{"compound": "AgPt₇Ge₂", "space_group": "Cm", "method": "optB86b-vdW", "remark": "doubtful", "electronic density of states near the Fermi level (within about 0.2 eV) [states/eV per atom]": 0.523}
{"compound": "MgCd₅S₆", "space_group": "Cm", "method": "HSE06 hybrid DFT", "calculated E_gap [eV]": 2.43}
{"compound": "Ga₂Al₂PBi₃", "space_group": "Amm2", "method": "PET-OMat-S (machine-learned potential)", "Hill shear modulus [GPa]": 22.08, "VRH Young's modulus [GPa]": 56.47, "Hill-averaged Poisson ratio": 0.279, "polycrystalline longitudinal elastic wave velocity vl [km s⁻¹]": 3.502, "S-wave velocity of the polycrystalline material [km s⁻¹]": 1.939, "elastic-constant Debye temperature TD [K]": 206.8}
{"compound": "CaAg2Ga", "space_group": "R-3m", "method": "vdW-DF-cx", "remark": "doubtful: it relaxed to a cell whose proportions differ from the given one's by over 8%", "bulk modulus [GPa]": 31}
{"compound": "MgZrPtAg", "space_group": "F-43m", "method": "r2SCAN meta-GGA", "bulk modulus [GPa]": 132}
{"compound": "Au₃Zn", "space_group": "Cmmm", "method": "r2SCAN+D3(BJ)-ATM+SOC", "remark": "doubtful: it relaxed to a cell whose proportions differ from the given one's by over 8%", "ΔEf [eV/atom]": -0.10}
{"compound": "Cu₂ZnSnSeSTe₂", "space_group": "Cm", "method": "MACE-MPA-0 (machine-learned potential)", "volume per atom [Å^3/atom]": 25.8}
{"compound": "Rb3YCl6", "space_group": "R-3", "method": "SevenNet-0 (machine-learned potential)", "remark": "without LO-TO splitting", "highest optical phonon frequency at Γ [cm^-1]": 247}
{"compound": "Cu₂Al₅", "space_group": "C2/m", "method": "HISS", "calculated E_gap [eV]": 0.00}
{"compound": "Sc₄Pt₃", "space_group": "R-3m", "method": "BEEF-vdW", "remark": "doubtful: it includes the strain energy of another functional's geometry", "ΔEf [eV/atom]": -1.05}
{"compound": "TaCu3", "space_group": "P4/mmm", "method": "r2SCAN meta-GGA", "volume per atom [Å^3/atom]": 13.1}
{"compound": "SnSi₃O₈", "space_group": "P2/m", "method": "DFT (PBEsol)", "Hill shear modulus [GPa]": 161.0, "VRH Young's modulus [GPa]": 401.4, "Hill-averaged Poisson ratio": 0.247, "polycrystalline longitudinal elastic wave velocity vl [km s⁻¹]": 9.632, "S-wave velocity of the polycrystalline material [km s⁻¹]": 5.586}
{"compound": "NaLi3B2F10", "space_group": "C2/m", "system": "+1% biaxial strain in the (001) plane, other dimensions held", "method": "WC", "calculated E_gap [eV]": 7.42}
{"compound": "CaWO₄", "space_group": "P2/c", "system": "biaxially strained by -1.6% in the (100) plane", "experimental value": "unstrained CaWO4 (I41/a): refractive index 1.92 (at 430 nm)", "method": "HSE06+BSE", "ground-state direct-exciton binding energy [eV]": 1.392, "lowest dipole-allowed exciton energy [eV]": 4.050, "589 nm refractive index with excitonic contributions included": 2.131}
{"compound": "Cu₂CdGeSe₃Te", "space_group": "Cm", "system": "+0.5% [010] uniaxial strain", "method": "DFT-LDA", "volume per atom [Å^3/atom]": 23.5}
{"compound": "TaNbMo₂P₄", "space_group": "Amm2", "method": "AM05", "volume per atom [Å^3/atom]": 14.7}
{"compound": "Sc3RuAl2", "space_group": "P4/mmm", "method": "DFT (PBEsol)", "volume per atom [Å^3/atom]": 17.9}
{"compound": "WRuSiGe₃", "space_group": "Cm", "method": "HSE06 hybrid DFT", "remark": "doubtful: it includes the strain energy of another functional's geometry", "ΔEf [eV/atom]": -0.05}
{"compound": "CaMgO₂", "space_group": "Pmmn", "system": "under biaxial strain of +2.4% in the (001) plane, other dimensions fixed", "method": "BLYP", "E_strain [meV/atom]": 11.50, "⟨σ∥⟩ (tension positive) [GPa]": 6.302}
{"compound": "MgTe", "space_group": "R3m", "system": "pressurized to 1 GPa", "experimental value": "MgTe (P63mc) at ambient pressure: volume 32.42 Å³/atom (diffraction)", "method": "DFT-LDA", "volume per atom [Å^3/atom]": 31.5}
{"compound": "Ra₃Sr₃SO₅", "space_group": "Cm", "method": "PET-MAD-S 1.6+D3(BJ) (machine-learned potential)", "volume per atom [Å^3/atom]": 22.6}
{"compound": "AlSn₃C₃N", "space_group": "Pm", "method": "HSE06 hybrid DFT", "calculated Eg (direct) [eV]": 1.828}
{"compound": "Sc₂YN₃", "space_group": "Immm", "method": "DFT (PBEsol)", "volume per atom [Å^3/atom]": 12.3}
{"compound": "GaAs", "space_group": "P42/mnm", "system": "+3.6% biaxial strain in the (001) plane, other dimensions held", "method": "SCAN+rVV10", "E_strain [meV/atom]": 27.47, "⟨σ∥⟩ (tension positive) [GPa]": 4.947}